Experiment gives Si (Ia-3) a density of 2.559 g/cm³ (Si-III (gamma), cubic, metastable, after pressure release) and a = 6.628 Å (polycrystal, X-ray diffraction). Si (Ia-3) was studied in PBE, where its volumetric mass density equals 2.529 g/cm3, its nearest-neighbor distance averaged over all atoms equals 2.338 Å, its length of lattice vector a equals 6.657 Å and its minimum Si–neighbor distance d_min equals 2.338 Å.
When Ba4 O1 Rb1 Sb3 (I4/mcm) is measured, a = 8.937 Å (X-ray diffraction). Ba4 O1 Rb1 Sb3 (I4/mcm) was studied in PBE, where its volumetric mass density equals 4.935 g/cm3, its nearest-neighbor distance averaged over all atoms equals 2.892 Å, its length of lattice vector a equals 9.051 Å, its unit cell dimension c equals 16.69 Å and its ⟨d_NN⟩ (Rb site, 4-fold coordination) equals 3.645 Å.
Within PBEsol, Cu1 O1 S1 Y1 (P-6m2) is found to have a volumetric mass density of 4.040 g/cm3, a nearest-neighbor distance averaged over all atoms of 2.137 Å, a length of lattice vector a of 4.718 Å, a unit cell dimension c of 4.275 Å and a ⟨d_NN⟩ (Cu site, 2-fold coordination) of 2.137 Å.
C1 O6 Si2 (C222) was studied in PBE, where its volumetric mass density equals 2.562 g/cm3, its nearest-neighbor distance averaged over all atoms equals 1.489 Å, its length of lattice vector a equals 4.927 Å, its unit-cell parameter b equals 8.174 Å, its unit cell dimension c equals 5.284 Å and its ⟨d_NN⟩ (C site, 4-fold coordination) equals 1.385 Å.
Experimentally, CuInTe2 (I-42d) has a density of 6.1 g/cm³ (chalcopyrite) and a = 6.161 Å (chalcopyrite). chalcopyrite CuInTe2 was studied in PBEsol, where its volumetric mass density equals 6.087 g/cm3, its nearest-neighbor distance averaged over all atoms equals 2.619 Å, its length of lattice vector a equals 6.180 Å, its unit cell dimension c equals 12.39 Å and its ⟨d_NN⟩ (In site, 4-fold coordination) equals 2.816 Å.
Within PBE, ZrSi2O6 (C222) (at 12 GPa) is found to have a volumetric mass density of 3.154 g/cm3, a nearest-neighbor distance averaged over all atoms of 1.648 Å and a ⟨d_NN⟩ (Zr site, 4-fold coordination) of 1.945 Å.
NaPb3 (P4/mmm) was studied in PBEsol, where its volumetric mass density equals 9.397 g/cm3 and its ⟨d_NN⟩ (Na site, 12-fold coordination) equals 3.429 Å.
La1 Lu1 O6 Ti2 (I-42m) was studied in r2SCAN, where its volumetric mass density equals 7.201 g/cm3, its nearest-neighbor distance averaged over all atoms equals 2.073 Å, its length of lattice vector a equals 5.433 Å, its unit cell dimension c equals 7.900 Å and its ⟨d_NN⟩ (Ti site, 6-fold coordination) equals 1.991 Å.